Calculated properties

Ir3Rh intermetallic [I4/mmm], (100) face, thickness t = 3.8 Å / DFT (LDA) (remark: doubtful: it includes the strain energy of another functional's geometry) / surface energy 3.34 J/m2
cobalt nickel silicide (CoNi4Si10) [C2/m], (100) face, thickness t = 11.0 Å / vdW-DF2 / density of states within about 0.2 eV of the Fermi level 0.377 states/eV per atom
AuPdSn2 [P-3m1], (11-20) surface, 8.4 Å film / DFT (PBE) / mean distance to the nearest neighbour 2.746 Å / distance between the film's outermost nuclei 6.355 Å / shortest distance between two atoms 2.681 Å
FeB-type TiSi [Pnma] / DFT (PBEsol) / lattice constant a 6.454 Å / lattice constant b 3.621 Å / lattice constant c 4.964 Å [measured: a = 6.55, b = 3.64, c = 4.99 Å (published cell of synthetic TiSi, on the paper's own axes)]
tungsten molybdenum titanium selenide (WMo2TiSe8) [P-6m2], Ti_Mo⁰, supercell size: 36 atoms / DFT (PBE) / density of states within about 0.4 eV of the Fermi level 0.318 states/eV per atom
beta-GaSe [P63/mmc] / SevenNet-l3i5+D3(BJ) (machine-learned potential) / volume 24.6 Å³/atom [measured: volume = 24.13 Å³/atom (diffraction)]
Zr6C5N [P-3m1], Vac_Zr⁰ (site 1 of 3), 36-site supercell, all Δμ = 0 relative to the elemental phases / DFT (PBEsol) / formation energy 7.33 eV
sodium lithium niobium oxide (NaLiNb2O6) [C2/c] / DFT (r2SCAN) / formation energy -2.72 eV/atom
Sc3In3Ga2BAl3N12 [P3] / BLYP (remark: doubtful: it includes the strain energy of another functional's geometry) / formation energy -0.97 eV/atom
molybdenum gallium arsenide (MoGaAs) [I4mm], (100) face, thickness t = 4.9 Å / RPBE / density of states within about 0.2 eV of the Fermi level 0.541 states/eV per atom
GaAlNP [Cm], (010) face, thickness t = 7.0 Å / PET-OMAD-S (machine-learned potential) / surface energy 0.84 J/m2
PtNiGe [I-4m2], (100) surface, 3.9 Å film / DFT (PBE) / surface energy 1.29 J/m2